First-principles data

## epsilon-vanadyl phosphate (space group Cc)
r2SCAN results
r2SCAN phonon thermal conductivity in the a direction at 300 K from Boltzmann transport theory: 7.98 W m⁻¹ K⁻¹
BTE-calculated b-direction phonon thermal conductivity κph at 300 K in r2SCAN: 3.57 W m⁻¹ K⁻¹
c-axis phonon thermal conductivity κph at T = 300 K (Boltzmann transport equation, r²SCAN meta-GGA): 6.90 W m⁻¹ K⁻¹
cutoff MFP giving half of the total lattice thermal conductivity at 300 K by the BTE with the r2SCAN meta-GGA: 21.6 nm
direction-averaged phonon thermal conductivity of the isotopically pure crystal at 300 K from the Boltzmann transport equation with r2SCAN: 5.36 W m⁻¹ K⁻¹
four-phonon contribution to the total scattering rate of heat-carrying phonons at 300 K (BTE, r2SCAN): 15.2 %

## Ba2SnSe3F2 (space group Pnma)
r2SCAN results
r2SCAN phonon thermal conductivity in the a direction at 300 K from Boltzmann transport theory: 1.99 W m⁻¹ K⁻¹
BTE-calculated b-direction phonon thermal conductivity κph at 300 K in r2SCAN: 1.57 W m⁻¹ K⁻¹
c-axis phonon thermal conductivity κph at T = 300 K (Boltzmann transport equation, r²SCAN meta-GGA): 1.37 W m⁻¹ K⁻¹
cutoff MFP giving half of the total lattice thermal conductivity at 300 K by the BTE with the r2SCAN meta-GGA: 22.0 nm
direction-averaged phonon thermal conductivity of the isotopically pure crystal at 300 K from the Boltzmann transport equation with r2SCAN: 1.67 W m⁻¹ K⁻¹
four-phonon contribution to the total scattering rate of heat-carrying phonons at 300 K (BTE, r2SCAN): 6.4 %

## alpha-lithium aluminum hexahydride
r2SCAN results
r2SCAN phonon thermal conductivity in the a direction at 300 K from Boltzmann transport theory: 6.89 W m⁻¹ K⁻¹
BTE-calculated b-direction phonon thermal conductivity κph at 300 K in r2SCAN: 6.89 W m⁻¹ K⁻¹
c-axis phonon thermal conductivity κph at T = 300 K (Boltzmann transport equation, r²SCAN meta-GGA): 6.92 W m⁻¹ K⁻¹
cutoff MFP giving half of the total lattice thermal conductivity at 300 K by the BTE with the r2SCAN meta-GGA: 28.7 nm
direction-averaged phonon thermal conductivity of the isotopically pure crystal at 300 K from the Boltzmann transport equation with r2SCAN: 6.94 W m⁻¹ K⁻¹
four-phonon contribution to the total scattering rate of heat-carrying phonons at 300 K (BTE, r2SCAN): 8.0 %

## half-Heusler NbRuSb (space group F-43m)
r2SCAN results
r2SCAN phonon thermal conductivity in the a direction at 300 K from Boltzmann transport theory: 23.48 W m⁻¹ K⁻¹
BTE-calculated b-direction phonon thermal conductivity κph at 300 K in r2SCAN: 23.48 W m⁻¹ K⁻¹
c-axis phonon thermal conductivity κph at T = 300 K (Boltzmann transport equation, r²SCAN meta-GGA): 23.48 W m⁻¹ K⁻¹
cutoff MFP giving half of the total lattice thermal conductivity at 300 K by the BTE with the r2SCAN meta-GGA: 68.3 nm
direction-averaged phonon thermal conductivity of the isotopically pure crystal at 300 K from the Boltzmann transport equation with r2SCAN: 24.31 W m⁻¹ K⁻¹
four-phonon contribution to the total scattering rate of heat-carrying phonons at 300 K (BTE, r2SCAN): 3.6 %

## Cu2CdSnTe3Se (space group Cm)
r2SCAN+rVV10 results
r2SCAN phonon thermal conductivity in the a direction at 300 K from Boltzmann transport theory: 4.54 W m⁻¹ K⁻¹
BTE-calculated b-direction phonon thermal conductivity κph at 300 K in r2SCAN: 4.42 W m⁻¹ K⁻¹
c-axis phonon thermal conductivity κph at T = 300 K (Boltzmann transport equation, r²SCAN meta-GGA): 3.96 W m⁻¹ K⁻¹
cutoff MFP giving half of the total lattice thermal conductivity at 300 K by the BTE with the r2SCAN meta-GGA: 100.9 nm
direction-averaged phonon thermal conductivity of the isotopically pure crystal at 300 K from the Boltzmann transport equation with r2SCAN: 4.26 W m⁻¹ K⁻¹
four-phonon contribution to the total scattering rate of heat-carrying phonons at 300 K (BTE, r2SCAN): 15.9 %

## aluminum monoselenide (space group P63/mmc)
r2SCAN+rVV10 results
r2SCAN phonon thermal conductivity in the a direction at 300 K from Boltzmann transport theory: 35.19 W m⁻¹ K⁻¹
BTE-calculated b-direction phonon thermal conductivity κph at 300 K in r2SCAN: 35.19 W m⁻¹ K⁻¹
c-axis phonon thermal conductivity κph at T = 300 K (Boltzmann transport equation, r²SCAN meta-GGA): 1.99 W m⁻¹ K⁻¹
cutoff MFP giving half of the total lattice thermal conductivity at 300 K by the BTE with the r2SCAN meta-GGA: 100.0 nm
direction-averaged phonon thermal conductivity of the isotopically pure crystal at 300 K from the Boltzmann transport equation with r2SCAN: 27.60 W m⁻¹ K⁻¹
four-phonon contribution to the total scattering rate of heat-carrying phonons at 300 K (BTE, r2SCAN): 11.0 %

## zinc-blende CdTe (space group F-43m)
r2SCAN+rVV10 results
r2SCAN phonon thermal conductivity in the a direction at 300 K from Boltzmann transport theory: 5.52 W m⁻¹ K⁻¹
BTE-calculated b-direction phonon thermal conductivity κph at 300 K in r2SCAN: 5.52 W m⁻¹ K⁻¹
c-axis phonon thermal conductivity κph at T = 300 K (Boltzmann transport equation, r²SCAN meta-GGA): 5.52 W m⁻¹ K⁻¹
cutoff MFP giving half of the total lattice thermal conductivity at 300 K by the BTE with the r2SCAN meta-GGA: 159.0 nm
direction-averaged phonon thermal conductivity of the isotopically pure crystal at 300 K from the Boltzmann transport equation with r2SCAN: 5.66 W m⁻¹ K⁻¹
four-phonon contribution to the total scattering rate of heat-carrying phonons at 300 K (BTE, r2SCAN): 36.0 %
measured: thermal conductivity = 7.5 W/(m K) (300 K)

## potassium thioantimonate (space group Cmc21)
r2SCAN+rVV10 results
r2SCAN phonon thermal conductivity in the a direction at 300 K from Boltzmann transport theory: 0.40 W m⁻¹ K⁻¹
BTE-calculated b-direction phonon thermal conductivity κph at 300 K in r2SCAN: 0.45 W m⁻¹ K⁻¹
c-axis phonon thermal conductivity κph at T = 300 K (Boltzmann transport equation, r²SCAN meta-GGA): 0.48 W m⁻¹ K⁻¹
cutoff MFP giving half of the total lattice thermal conductivity at 300 K by the BTE with the r2SCAN meta-GGA: 1.7 nm
direction-averaged phonon thermal conductivity of the isotopically pure crystal at 300 K from the Boltzmann transport equation with r2SCAN: 0.45 W m⁻¹ K⁻¹
four-phonon contribution to the total scattering rate of heat-carrying phonons at 300 K (BTE, r2SCAN): 26.0 %